Simulation summary

crystal & space group & system & method & remark & result & lab value \\
\hline
tetragonal Bi$_{3}$Ag$_{4}$SbO$_{4}$S$_{4}$ & I4mm & - & DFT (PBEsol) & - & cell volume per atom 17.1 Å3/atom & - \\
hexagonal NiCoFe$_{2}$ & P-6m2 & - & EAM (force field) & without LO-TO splitting & highest optical phonon frequency at Γ 295 cm^-1 & - \\
rhombohedral Al$_{7}$P$_{2}$As$_{2}$Sb$_{3}$ & R3m & - & MACE-MPA-0 (machine-learned potential) & - & Hill-averaged shear modulus G$_{H}$ 29.36 GPa; VRH Young's modulus 77.10 GPa; C11 113.0 GPa; C12 47.43 GPa; C13 43.52 GPa; C33 123.7 GPa & - \\
tetragonal CuSrSeF & P4/nmm & - & DD-r²SCANH & - & calculated minimum direct energy gap 2.801 eV & CuSrSeF (P4/nmm): band gap 2.8 eV (film, UV-vis-NIR optical transmission) \\
rhombohedral SmKO$_{2}$ & R-3m & +2.25% uniaxial strain along [11-20], other dimensions held & DFT (r2SCAN) & - & largest atomic spin magnetic moment 4.872 μ_B & - \\
cubic Ir$_{2}$FeIn & Fm-3m & - & hybrid DFT (HSE06) & - & calculated energy band gap 0.00 eV & - \\
LiBi2NbSe6 & C2/m & - & mBEEF & - & calculated minimum direct energy gap 0.611 eV & - \\
orthorhombic MnK$_{2}$S$_{2}$ & Ibam & - & DFT (r2SCAN) & - & magnetic moment per atom 1.00 μ_B/atom & - \\
rhombohedral MoW$_{4}$Ta$_{2}$ & R-3m & -2.4% uniaxial strain along [0001] & EAM (force field) & - & cell volume per atom 16.2 Å3/atom & - \\
vacancy-ordered double perovskite Rb$_{2}$SeBr$_{6}$ & - & +2.4% uniaxial strain along [111], other dimensions held & hybrid DFT (HSE06) & - & calculated minimum direct energy gap 2.933 eV; hole eff. mass (directional harmonic avg.) 1.969 mₑ; energy difference ΔE with respect to the unstrained lattice 0.849 meV per atom; uniaxial stress (tension positive) 0.371 GPa & - \\
RuCoNi2Al6 & P3m1 & - & DFT (PBEsol) & - & bulk modulus 146 GPa & - \\
tetragonal GaCoMn & I4mm & - & rMS-RPBEl & - & magnetic moment per atom 1.67 μ_B/atom & - \\
hexagonal CuCsSe & P6$_{3}$/mmc & - & hybrid DFT (HSE06) & doubtful: it includes the strain energy of another functional's geometry & formation energy from the elements -0.80 eV/atom & - \\
hexagonal diamond Si & P63/mmc & - & DFT (r2SCAN) & - & cell volume per atom 20.2 Å3/atom & Si (Fd-3m): volume 20.02 Å³/atom (diffraction) \\
orthorhombic CuCo$_{2}$NbTi & Ama2 & - & r²SCAN+rVV10 & doubtful: it includes the strain energy of another functional's geometry & formation energy from the elements -0.05 eV/atom & - \\
hexagonal TaSrB$_{4}$ & P6/mmm & - & RPA@r²SCAN & - & formation energy from the elements -0.42 eV/atom & - \\